| Compound | Space group | Case | Theory | Remark | Result | experiment |
|---|---|---|---|---|---|---|
| antimony(III) telluride | #167 | - | PET-OMAD-S (machine-learned potential) | doubtful: the cell is unstable against strain in DFT | stiffness matrix element C44 12.21 GPa; Poisson's ratio νH in the Hill approximation 0.389; longitudinal sound velocity vl (polycrystalline) 2.869 km s⁻¹; isotropic aggregate VS 1.222 km s⁻¹; θD from the mean sound velocity 125.9 K | Sb2Te3 (R-3m): longitudinal speed of sound 2900 m/s (bulk reference value), transverse speed of sound 1.75 km/s (polycrystal, 300 K, resonant ultrasound), Debye temperature 162 K |
| RuBeSi | #107 | - | DFT-PBEsol | - | stiffness matrix element C44 198.4 GPa; Poisson's ratio νH in the Hill approximation 0.195; longitudinal sound velocity vl (polycrystalline) 8.175 km s⁻¹; isotropic aggregate VS 5.034 km s⁻¹; θD from the mean sound velocity 742.4 K | - |
| Sn4Co8CaSr | #97 | - | SevenNet-0 (machine-learned potential) | - | stiffness matrix element C44 14.98 GPa; Poisson's ratio νH in the Hill approximation 0.387; longitudinal sound velocity vl (polycrystalline) 3.799 km s⁻¹; isotropic aggregate VS 1.633 km s⁻¹; θD from the mean sound velocity 213.7 K | - |
| Ga4NiMn | #123 | - | PET-OMat-S (machine-learned potential) | - | stiffness matrix element C44 27.58 GPa; Poisson's ratio νH in the Hill approximation 0.324; longitudinal sound velocity vl (polycrystalline) 4.561 km s⁻¹; isotropic aggregate VS 2.328 km s⁻¹; θD from the mean sound velocity 315.7 K | - |
| InBiTeSe | #160 | - | SevenNet-0 (machine-learned potential) | doubtful: it relaxed to a cell whose proportions differ from the given one's by over 8% | stiffness matrix element C44 15.51 GPa; Poisson's ratio νH in the Hill approximation 0.331; longitudinal sound velocity vl (polycrystalline) 2.511 km s⁻¹; isotropic aggregate VS 1.262 km s⁻¹; θD from the mean sound velocity 131.2 K | - |
| AuPd2V | #166 | - | DFT-PBEsol | doubtful: differences from other cells or methods may come from unequal k-meshes, smearings or other settings | stiffness matrix element C44 50.17 GPa | - |
| Ca2TeF2 | #164 | - | SevenNet-l3i5 (machine-learned potential) | - | stiffness matrix element C44 28.05 GPa; Poisson's ratio νH in the Hill approximation 0.310; longitudinal sound velocity vl (polycrystalline) 4.466 km s⁻¹; isotropic aggregate VS 2.345 km s⁻¹; θD from the mean sound velocity 279.2 K | - |
| Pd4Fe3 | #146 | - | MACE-MPA-0 (machine-learned potential) | - | stiffness matrix element C44 44.54 GPa; Poisson's ratio νH in the Hill approximation 0.351; longitudinal sound velocity vl (polycrystalline) 4.858 km s⁻¹; isotropic aggregate VS 2.329 km s⁻¹; θD from the mean sound velocity 321.1 K | - |
| Mg5Eu | #191 | - | SevenNet-l3i5 (machine-learned potential) | - | stiffness matrix element C44 15.64 GPa; Poisson's ratio νH in the Hill approximation 0.290; longitudinal sound velocity vl (polycrystalline) 4.266 km s⁻¹; isotropic aggregate VS 2.319 km s⁻¹; θD from the mean sound velocity 256.8 K | - |
| Al3CoY3Si2 | #189 | - | SevenNet-0 (machine-learned potential) | - | stiffness matrix element C44 36.88 GPa; Poisson's ratio νH in the Hill approximation 0.353; longitudinal sound velocity vl (polycrystalline) 5.247 km s⁻¹; isotropic aggregate VS 2.503 km s⁻¹; θD from the mean sound velocity 313.6 K | - |
| Al2CoNi2FeMn2 | #115 | on the lattice of Mn2FeIr2CoAl2 | PET-OMat-S (machine-learned potential) | - | stiffness matrix element C44 102.1 GPa; Poisson's ratio νH in the Hill approximation 0.240; longitudinal sound velocity vl (polycrystalline) 5.634 km s⁻¹; isotropic aggregate VS 3.297 km s⁻¹; θD from the mean sound velocity 465.9 K | - |
| Sn4GeTe5 | R-3m | - | DFT-r2SCAN | - | stiffness matrix element C44 49.96 GPa; Poisson's ratio νH in the Hill approximation 0.209; longitudinal sound velocity vl (polycrystalline) 3.753 km s⁻¹; isotropic aggregate VS 2.277 km s⁻¹; θD from the mean sound velocity 238.2 K | Sn0.8Ge0.2Te (alloy, NaCl type, Fm-3m): Debye temperature 130 K (powder, effective value for Sn atoms, cubic phase, p-type, Mössbauer recoilless fraction) |
| In2PSb | #156 | - | DFT-PBEsol | - | stiffness matrix element C44 19.36 GPa; Poisson's ratio νH in the Hill approximation 0.306; calculated Vickers hardness (empirical relation) 3.449 GPa; longitudinal sound velocity vl (polycrystalline) 3.917 km s⁻¹; isotropic aggregate VS 2.071 km s⁻¹; θD from the mean sound velocity 222.3 K | - |
| Zn2Co9Fe | #123 | - | PET-OMat-S (machine-learned potential) | - | stiffness matrix element C44 100.2 GPa; Poisson's ratio νH in the Hill approximation 0.320; longitudinal sound velocity vl (polycrystalline) 5.329 km s⁻¹; isotropic aggregate VS 2.743 km s⁻¹; θD from the mean sound velocity 407.0 K | - |
| FeBa4 | #221 | - | DFT-PBEsol | - | stiffness matrix element C44 9.09 GPa; largest on-site spin moment 2.342 Bohr magnetons; Poisson's ratio νH in the Hill approximation 0.091; longitudinal sound velocity vl (polycrystalline) 2.179 km s⁻¹; isotropic aggregate VS 1.461 km s⁻¹; θD from the mean sound velocity 131.8 K | - |
| Ba2RuCdO6 | Fm-3m | - | DFT-PBEsol | - | stiffness matrix element C44 44.68 GPa; largest on-site spin moment 1.052 Bohr magnetons; Poisson's ratio νH in the Hill approximation 0.326; longitudinal sound velocity vl (polycrystalline) 5.383 km s⁻¹; isotropic aggregate VS 2.733 km s⁻¹; θD from the mean sound velocity 378.0 K | - |